formula & space group & functional & energy of formation [eV/atom] & measured \\
\hline
PdV2Br4Cl2 & C2/m & r2SCAN+U+rVV10 & -1.0 & - \\
NbO$_4$Tl & No. 13 & DFT-r2SCAN & -2.0 & - \\
Ta$_3$Ti$_4$V & No. 229 & DFT-r2SCAN & 0.1 & - \\
Au$_3$Ca$_2$Zn$_{14}$ & No. 166 & DFT-r2SCAN & -0.3 & - \\
ordered Ba$_{0.5}$Sr$_{0.5}$OsO$_3$ & No. 123 & DFT-r2SCAN & -1.9 & - \\
CuF$_4$Na & No. 14 & DFT-r2SCAN & -2.1 & - \\
ILi$_2$O$_7$V & No. 2 & r2SCAN+U & -1.6 & - \\
Lu$_2$PuY$_2$ & No. 166 & DFT-PBE & 0.0 & - \\
BiPdTe & P213 & DFT-PBE & -0.3 & - \\
ilmenite-type LiAsO3 & R-3 & DFT-PBE & -1.6 & - \\
Ag$_3$KS$_3$Zn & No. 188 & r2SCAN+rVV10 & -0.5 & - \\
Ga$_3$Ir & No. 62 & DFT-r2SCAN & -0.4 & Ga3Ir (P42/mnm): formation enthalpy = -165 kJ/mol (298 K, direct synthesis calorimetry) \\
SrAuAl2Si & I4mm & DFT-PBE & -0.5 & - \\
ordered Ga$_{0.5}$Al$_{1.5}$Te$_3$ & No. 1 & DFT-r2SCAN & -0.5 & - \\
VOBr & I4/m & DFT-PBE & -1.6 & - \\
Gd$_2$Os$_9$Ta$_9$ & No. 87 & DFT-r2SCAN & -0.3 & - \\